crystal & symmetry & case & theory & remark & result & experiment \\
\hline
monoclinic Al5 Cd1 & P2/m, #10 & (001) slab, 14.4 Å thick film & LDA & doubtful: it includes the strain energy of another functional's geometry & surface energy 0.95 J/m2 & - \\
trigonal Ga1 Ge2 Sb1 Se3 Te2 & P3m1, #156 & - & MACE-MPA-0 (machine-learned potential) & doubtful: it includes the strain energy of another functional's geometry & energy of mixing from Ge2SbGaTe5 and Ge2SbGaSe5 in the P3m1 structure 15.62 meV/atom & - \\
orthorhombic Fe1 Ni2 Pt1 & Pmmm, #47 & (110) slab, 6.3 Å thick film & PET-OMat-S (machine-learned potential) & - & surface energy 1.80 J/m2 & - \\
monoclinic Hf1 Pt1 Se3 Te1 & Pm, #6 & - & PBE+D3(BJ) & - & calculated band gap 0.00 eV & - \\
matlockite PbFCl & - & (100) slab, 8.1 Å thick film & PBE+SOC & - & surface energy 0.16 J/m2 & - \\
InGaAlN3 & P3m1 & neutral Al vacancy (site 1 of 2), 36-atom cell & PBE & - & mean outward shift of the defect site's first shell of neighbours 0.386 Å; largest shift of a host atom 0.425 Å & - \\
trigonal ordered Ga$_{0.5}$Al$_{0.5}$N & P3m1, #156 & Zn-for-Ga substitution (ZnGa), on 1 of 9 sublattice sites & LDA & - & lattice constant a 3.120 Å; lattice constant c 5.084 Å; mean distance from the doped site to its 4 nearest neighbours 1.981 Å; change in volume per atom 0.210 % & - \\
Hf2TaNbC4 & P2/m & neutral Hf-on-Nb antisite, 32-atom cell & SCAN & - & density of states within about 0.4 eV of the Fermi level 0.256 states/eV per atom & - \\
tetragonal Al1 Zr2 & I4/mcm, #140 & neutral Al vacancy (VAl), simulation box of 24 atoms & PBE & - & density of states within about 0.4 eV of the Fermi level 1.095 states/eV per atom & - \\
NbWS3Se & P3m1 & neutral S vacancy (site 3 of 3), 24-atom cell & LDA & - & density of states within about 0.4 eV of the Fermi level 0.285 states/eV per atom & - \\
GeSi3O8 & Pmmm & In substituting for Si (site 2 of 3), 1 in 12 & SevenNet-0 (machine-learned potential) & - & substitution energy 5.79 eV & - \\
BeZnO2 & I-42d & (110) surface, 9.1 Å film & MACE-MPA-0 (machine-learned potential) & - & surface energy 1.17 J/m2 & - \\
Ag2CuSn & P21/m & - & r2SCAN & doubtful: it includes the strain energy of another functional's geometry & formation energy 0.07 eV/atom & - \\
tetragonal Al2 Cu1 Ti1 & P4/mmm, #123 & - & LDA & - & density of states within about 0.4 eV of the Fermi level 0.476 states/eV per atom & - \\
monoclinic Co1 Ni1 Si2 & P2$_1$, #4 & (001) slab, 17.9 Å thick film & optB86b-vdW & - & density of states within about 0.2 eV of the Fermi level 0.480 states/eV per atom & - \\
trigonal ordered LiFeSTe$_{0.75}$Se$_{0.25}$ & P3m1, #156 & - & LDA & - & density 4.814 g/cm³; mean distance to the nearest neighbour 2.210 Å; lattice constant a 7.046 Å; lattice constant c 6.749 Å; mean distance from Se to its 4 nearest neighbours 2.393 Å; mean distance from Te to its 4 nearest neighbours 2.607 Å & - \\
CrB-type CaSi & Cmcm & - & PET-OMat-S (machine-learned potential) & - & volume 23.8 Å³/atom & volume 24.22 Å³/atom (diffraction) \\
monoclinic Se8 Ta1 Zr3 & P2/m, #10 & two-dimensional (2D) nanosheet, 1 ML & PBE+D3(BJ) & - & density of states within about 0.2 eV of the Fermi level 0.320 states/eV per atom & - \\
Ca2OsH6 & Fm-3m & - & PBE0@PBE & - & calculated band gap 4.84 eV & - \\
orthorhombic Co2 Hf1 Si2 W1 & Pmc2$_1$, #26 & (010) slab, 14.1 Å thick film & AM05 & - & density of states within about 0.2 eV of the Fermi level 0.710 states/eV per atom & - \\
ThPd & Pnma & - & PBEsol & - & volume 23.5 Å³/atom & volume 24.25 Å³/atom (diffraction) \\
Mo2C & Pbcn & (010) surface, 12.1 Å film & PBE & - & mean distance to the nearest neighbour 2.083 Å; distance between the film's outermost nuclei 10.70 Å; shortest distance between two atoms 2.024 Å & - \\
SnSe2 & I-42d & (110) surface, 10.2 Å film & PW91 & - & ionization energy 5.84 eV & - \\
antiperovskite Sc$_3$InN & - & - & SevenNet-l3i5 (machine-learned potential) & - & bulk modulus 92 GPa & - \\
orthorhombic N3 Ti2 Zr1 & Immm, #71 & (001) slab, 13.9 Å thick film & PBEsol & - & density of states within about 0.2 eV of the Fermi level 0.378 states/eV per atom & - \\
MgAl2 & Cmmm & neutral Al vacancy (site 2 of 3), 36-atom cell & PBE & - & density of states within about 0.4 eV of the Fermi level 0.422 states/eV per atom & - \\
orthorhombic ordered W$_{0.5}$Mo$_{0.5}$ & Pmmm, #47 & (001) slab, 4.4 Å thick film & PBE & - & calculated band gap 0.00 eV & - \\
orthorhombic ordered Cs$_{0.5}$Rb$_{0.5}$O & Imm2, #44 & - & PBEsol & - & mean electron effective mass 0.59 m_e & - \\
MgSiO3 & - & (100) film, about 10 Å thick (on the ordered crystal's own axes) & PBEsol & - & electron affinity 3.34 eV & - \\
monoclinic ordered Hf$_{0.5}$Ti$_{0.5}$NCl & P2$_1$/m, #11 & - & PET-MAD-S 1.6+D3(BJ) (machine-learned potential) & without LO-TO splitting & highest zone-center phonon frequency 746 cm-1 & - \\
TiSTe & P3m1 & sheet, 1 layer & PBE & - & density of states within about 0.2 eV of the Fermi level 0.418 states/eV per atom & - \\
tetragonal Ge2 Pb1 Si1 & P-4m2, #115 & - & PBEsol & - & lattice constant a 4.146 Å; lattice constant c 6.014 Å; density 6.114 g/cm³; mean distance to the nearest neighbour 2.508 Å; mean distance from Ge to its 4 nearest neighbours 2.566 Å & - \\